crystal & symmetry & system & experimental value & theory & remark & result \\
\hline
K2PbSnGeTe4 & Cm & - & - & DFT (r2SCAN) & doubtful: two programs disagree under PBEsol & k (589 nm) 1.235 \\
CdAl4Sb4Se & #160 & +1.2% [11-20] uniaxial strain & - & hybrid DFT (HSE06) & - & mean atomic volume 29.4 Å3/atom \\
Cu3Se2 & #155 & +1.2% biaxial strain parallel to (0001) & - & OFR2 & - & density of states within about 0.2 eV of the Fermi energy 0.828 states/eV per atom \\
Sc3Co2Ag3 & #189 & - & - & DFT (r2SCAN) & - & mean atomic volume 17.0 Å3/atom \\
V4AgAuS8 & #8 & at 4.5 GPa & - & HLE17 & - & density of states within about 0.4 eV of the Fermi energy 0.627 states/eV per atom \\
Ni4AgPdSn8 & C2/m & -3% biaxial strain in the (001) plane & - & TASK & - & density of states within about 0.4 eV of the Fermi energy 0.306 states/eV per atom \\
KAg3CdC6N6 & #149 & - & - & hybrid DFT (HSE06) & - & theoretical direct band gap 3.482 eV \\
Nb2PtAl3 & #194 & in the unit cell of Nb2NiAl3 & - & DFT-PBEsol & - & density of states within about 0.4 eV of the Fermi energy 0.383 states/eV per atom \\
SnSeO & #144 & -0.5% biaxial strain parallel to (0001) & - & DFT (r2SCAN) & - & reciprocal of the direction-averaged inverse hole effective mass 1.361 m_0; E_strain 0.241 meV per atom; half-trace of the in-plane stress tensor (compression negative) -0.175 GPa \\
CoNi12Li3 & #123 & - & - & hybrid DFT (HSE06) & - & density of states within about 0.4 eV of the Fermi energy 0.346 states/eV per atom; DOS spin polarization near EF -40.74 %; largest atomic spin magnetic moment 2.355 μB \\
RuAu7 & #225 & - & - & PET-OMat-S (machine-learned potential) & - & enthalpy of formation 0.20 eV per atom \\
Bi2Sb2Te3 & #166 & - & - & DFT (LDA) & - & C44 37.46 GPa; VRH Poisson's ratio 0.262; isotropic aggregate VP 3.159 km/s; polycrystalline transverse sound velocity 1.793 km/s; Debye temperature derived from elastic moduli 186.9 K \\
TiMoPt4Ag2 & #115 & - & - & OFR2 & - & total magnetic moment per atom 0.48 μB/atom \\
Sr2CuGaO3S & #129 & under +5.4% shear between [001] and [110] & unstrained Sr2CuGaO3S (P4/nmm): band gap = 2.43 eV (powder, diffuse reflectance) & hybrid DFT (HSE06) & - & theoretical direct band gap 2.022 eV; reciprocal of the direction-averaged inverse hole effective mass 1.003 m_0; E_strain 8.128 meV per atom; shearing stress (τ) 3.268 GPa \\
Al4Ti3O12 & #148 & - & - & hybrid DFT (HSE06) & - & density ρ 4.180 g/cc; mean nearest-neighbor separation 1.864 Å; a 4.837 Å; unit-cell parameter c 26.09 Å; average distance from the Al site to the atoms in its nearest-neighbour shell 2.077 Å \\
Fe4CoIn2 & #166 & - & - & DFT (r2SCAN) & - & density of states within about 0.2 eV of the Fermi energy 0.577 states/eV per atom; DOS spin polarization near EF -40.38 %; largest atomic spin magnetic moment 2.749 μB \\
VW7 & #123 & - & - & DFT (r2SCAN) & - & density of states within about 0.2 eV of the Fermi energy 0.358 states/eV per atom; isotropic shear modulus μ (Hill approximation) 145.5 GPa; VRH-averaged elastic modulus E 376.6 GPa; C11 495.2 GPa; C12 231.1 GPa; C13 190.9 GPa \\
Ru2Co2Cu & #107 & - & - & DFT-PBEsol & - & polycrystalline transverse sound velocity 3.491 km/s; Debye temperature derived from elastic moduli 509.6 K \\
CsInI3 & #148 & +1.5% biaxial strain parallel to (0001) & - & DFT-PBEsol & - & E_strain 1.442 meV per atom; half-trace of the in-plane stress tensor (compression negative) 0.378 GPa \\
InGa7Se7S & P3m1 & at 1.5 GPa & - & PBEsol+D3 & - & theoretical direct band gap 0.789 eV \\
SiSn & #164 & -2% [11-20] uniaxial strain & - & hybrid DFT (HSE06) & - & mean atomic volume 26.7 Å3/atom \\
Mg3AlB8 & #191 & - & - & PET-MAD-S 1.6 (machine-learned potential) & - & lowest ω_opt(Γ) (< 0 if imaginary) 117.9 1/cm \\
KNaZnCdSbAs & #156 & - & - & PET-OMAD-S (machine-learned potential) & - & isotropic shear modulus μ (Hill approximation) 20.46 GPa; VRH-averaged elastic modulus E 49.76 GPa; C11 92.12 GPa; C12 31.29 GPa; C13 8.55 GPa; C33 30.08 GPa \\
AuIn & #11 & - & - & DFT-PBEsol & doubtful: it relaxed to a cell whose proportions differ from the given one's by over 8% & density of states within about 0.2 eV of the Fermi energy 0.302 states/eV per atom \\
Sr2Hg2InGa5 & C2 & - & - & DFT-PBEsol & - & lowest ω_opt(Γ) (< 0 if imaginary) 38.68 1/cm \\
HfTaTi2O8 & #12 & +3% biaxial strain parallel to (001) & - & DFT-PBEsol & - & theoretical bandgap 0.00 eV \\
UIrGa5 & #123 & +0.5% [100] uniaxial strain & - & DFT (LDA) & - & density of states within about 0.2 eV of the Fermi energy 0.624 states/eV per atom \\
Hf2Zr2Se7Te & #8 & at 3 GPa & - & r2SCAN+D3(BJ) & - & density of states within about 0.4 eV of the Fermi energy 0.134 states/eV per atom \\
VMnIrCo & #47 & - & - & DFT (LDA) & - & orbital moment m_orb of the most strongly magnetic element 0.012 μB; VRH Poisson's ratio 0.271; isotropic aggregate VP 6.298 km/s; polycrystalline transverse sound velocity 3.531 km/s; Debye temperature derived from elastic moduli 517.8 K \\
HfZrCdC & #38 & - & - & SevenNet-0 (machine-learned potential) & - & mean atomic volume 17.8 Å3/atom \\
W3Ni & Pm-3n & - & - & DFT-PBEsol & - & density ρ 17.54 g/cc; mean nearest-neighbor separation 2.507 Å; a 4.871 Å; average distance from the W site to its 14 nearest neighbors 2.830 Å \\
KSrAs & P4/nmm & on the lattice of KSrSb & - & AM05 & - & me* 0.18 m_0 \\